Calculated properties

hexagonal ZrCo3B2 [#191]
functional: DFT (PBE)
crystallographic density Dx: 7.757 g/cm3
mean distance to the closest neighbouring atom: 2.191 Å
a: 4.845 Å
cell parameter along the c axis: 3.050 Å
Zr-site bond length averaged over the 20 nearest neighbours: 2.862 Å
measured: a = 4.863, c = 3.043 Å (diffraction)

rhombohedral CsAgF2 [#166]
functional: mBJ
remark: doubtful
hole conductivity effective mass (directional harmonic mean): 4.828 m_0

orthorhombic SnGe9 [#44], +0.75% uniaxial deformation along [100]
functional: GFN1-xTB (tight binding)
electronic DOS in a window of about ±0.2 eV centered on the Fermi energy: 0.030 states/eV per atom
E(ε) − E(0): 0.375 meV per atom
uniaxial stress (tension positive): 0.552 GPa

trigonal Cd2BiBr [#156]
functional: SevenNet-0 (machine-learned potential)
elastic stiffness constant C44: 7.97 GPa
polycrystalline Poisson's ratio ν (Hill average): 0.401
speed of sound (longitudinal, polycrystalline): 2.777 km/s
aggregate shear-wave velocity VS: 1.128 km/s
Debye temperature from elastic wave velocities: 113.2 K

tetragonal CoNi4Al5 [#123], -1% uniaxial deformation along [100]
functional: DFT (PBEsol)
calculated energy gap: 0.00 eV

orthorhombic SnGe3O8 [#65], -3% uniaxial deformation along [001]
functional: PET-MAD-S 1.6 (machine-learned potential)
E(ε) − E(0): 12.31 meV per atom
uniaxial stress (tension positive): -13.45 GPa

rhombohedral SnGeSi6 [#160]
functional: DFT-LDA
K0: 85 GPa

rhombohedral Ti2SiN [#166], +2.25% isotropic strain within the (11-20) plane
functional: DFT (PBE)
cell volume per atom: 13.0 Å3/atom

trigonal In2GaP3 [#156]
functional: DFT (PBEsol)
Debye temperature from elastic wave velocities: 326.1 K

monoclinic HfO2 [P21/c], -1.5% biaxial strain in the (010) plane
functional: DFT (PBE)
me*: 1.19 m_0

orthorhombic Sr2ZrTiO6 [#38]
functional: HSEsol
calculated smallest direct gap: 4.723 eV

Pd8PI [P-4]
functional: DFT (PBE)
lowest zone-centre optic mode frequency (negative when imaginary): 53.37 cm-1